Calculated properties

Compound & Symmetry & Functional & Volume [Å³/atom] & experimental value \\
\hline
Ba4AsI2Cl & P2/m, no. 10 & r²SCAN+rVV10 & 38.2 & - \\
FeRhIrAl & F-43m & DFT (r2SCAN) & 13.4 & - \\
Dy3CoGaSe7 & P6_3, no. 173 & DFT (r2SCAN) & 23.3 & - \\
BaHg2Br6 & C2/c, no. 15 & r²SCAN+rVV10 & 34.0 & - \\
YScIr2Ga4 & Amm2, no. 38 & DFT (r2SCAN) & 17.5 & - \\
CsTlGeF6 & P312, no. 149 & DFT (r2SCAN) & 21.7 & - \\
Zr2PdCu & P4/mmm, no. 123 & DFT (r2SCAN) & 18.0 & - \\
Li2Co3O6 & Cc, no. 9 & r²SCAN+U & 8.8 & - \\
Fr3Rb2Br5 & C2/m & r²SCAN+rVV10 & 45.7 & - \\
Sc2MnCo3 & P6_3/mmc, no. 194 & DFT (r2SCAN) & 14.4 & - \\
ScHfPd2 & Fm-3m & DFT (r2SCAN) & 18.0 & - \\
La2Mg4RuPt & Amm2, no. 38 & DFT (r2SCAN) & 23.4 & - \\
Mn5(HAsO4)2(AsO4)2·4H2O & C2/c & r²SCAN+U & 10.5 & - \\
CsLiSO3·2H2O & Cm, no. 8 & DFT (r2SCAN) & 12.7 & volume 12.84 Å³/atom (diffraction) \\
Ag4PaF10 & I4/m, no. 87 & DFT (r2SCAN) & 14.7 & - \\
La4Ni2Pd & Cc, no. 9 & DFT (r2SCAN) & 25.6 & - \\